Computed values

We ran PBE on potassium hexafluorotantalate(V) (space group Fm3̄m) and found that its net magnetic moment μ is 0.00 μB/atom. When CaFeSi (space group P4/nmm) is calculated with r²SCAN, the maximum atomic magnetic moment μ_max is 2.56 μB, the saturation magnetisation μ_0M_s is 0.00 T and the abs((N_↑ − N_↓)/(N_↑ + N_↓)) at E_F is 0.0 %. We ran r²SCAN on scheelite gadolinium lithium fluoride and found that its maximum atomic magnetic moment μ_max is 6.87 μB, its saturation magnetisation μ_0M_s is 0.00 T and its lowest energy among non-FM spin configurations, referenced to FM is 0.0 meV per magnetic atom. We ran r²SCAN+rVV10 on potassium tetrathiovanadate(V) (space group Cmc2₁) and found that its density is 2.26 g/cm^3, its energy above the convex hull of competing phases is 36 meV/atom and its atomization energy per atom is 3.86 eV/atom. We ran r²SCAN+rVV10 on CsCu2IBr2 (space group Cmcm) and found that its density is 5.07 g/cm^3, its energy above the convex hull of competing phases is -8 meV/atom and its atomization energy per atom is 3.12 eV/atom. We ran an optimally tuned hybrid (PBE-based) on trilithium tantalate (space group Pmn2₁) and found that its tuned fraction of short-range exact exchange is 29.6 % and its position variance ⟨r²⟩ − ⟨r⟩² of the tuning Wannier function is 1.00 Å². When disodium oxalate (space group P1̄) is calculated with PBE0, the formation enthalpy is -1.58 eV/atom. Measurements on Na2C2O4 (P21/c) find a formation enthalpy of -1323 kJ/mol (powder, 298.15 K, solution calorimetry). We ran HSE06 on LiCaBi (space group P4/nmm) and found that its theoretical bandgap energy is 1.31 eV. We ran r²SCAN+rVV10 on magnesium thioaluminate (space group Pc) and found that its cell volume per atom is 21.8 Å³/atom. In the lab, MgAl2S4 (Pnma) shows a volume of 19.10 Å³/atom (diffraction). When YIrSn (space group Pnma) is calculated with r²SCAN, the net magnetic moment μ is 0.00 μB/atom. We ran r²SCAN+D4 on Bi3GaPoTe4 (space group P3m1) and found that its density is 7.82 g/cm^3 and its energy above the convex hull of competing phases is 50 meV/atom. We ran PBE on β-LuAlB₄ and found that its cell volume per atom is 9.8 Å³/atom. As measured, it has a volume of 9.88 Å³/atom (298 K, diffraction). We ran r²SCAN+U on LiCrMo2O8 (space group P1) (element: Li) and found that its mean binding energy of the Li is 4.76 eV per atom, its mean voltage for removing all the Li is 4.76 V, its swelling with the Li, against the emptied crystal is 3.6 %, its energy above rivals with all the Li removed is 95 meV per atom and its mean voltage of taking out all its Li is 4.76 V. We ran r²SCAN on KNaO (space group P1̄) and found that its energy above the convex hull of competing phases is 39 meV/atom. We ran r²SCAN+rVV10 on ScOs₂Sb (space group Fm3̄m) and found that its formation enthalpy is -0.22 eV/atom. We ran r²SCAN on BaIn₂Cl₆ (space group P6̄c2) and found that its formation enthalpy is -1.74 eV/atom. When Li₂WS₄ (space group P4̄2c) is calculated with r²SCAN, the cell volume per atom is 30.6 Å³/atom. When La(SeO4)Br (space group Pc) is calculated with r²SCAN, the net magnetic moment μ is 0.00 μB/atom. We ran r²SCAN on Na₃Fe₂CuAs₃ (space group Cmme) and found that its density is 4.60 g/cm^3, its energy above the convex hull of competing phases is -27 meV/atom and its atomization energy per atom is 3.21 eV/atom. When LaCuSn₂ (space group P4/nmm) is calculated with r²SCAN, the theoretical bandgap energy is 0.00 eV. We ran r²SCAN+D4 on Hg₅O₄I₂ (space group P1̄) and found that its net magnetic moment μ is 0.00 μB/atom. When MgZnGe (space group P4/nmm) is calculated with PBE, the density is 4.83 g/cm^3, the energy above the convex hull of competing phases is 38 meV/atom, the atomization energy per atom is 2.21 eV/atom and the density of states at the Fermi level is 0.28 per eV per atom. We ran r²SCAN+rVV10 on Na₃TlCl₄ (space group Pm3̄m) and found that its cell volume per atom is 25.6 Å³/atom. We ran r²SCAN on CsRhF4 (space group I4/mcm) and found that its density is 5.23 g/cm^3 and its atomization energy per atom is 3.87 eV/atom.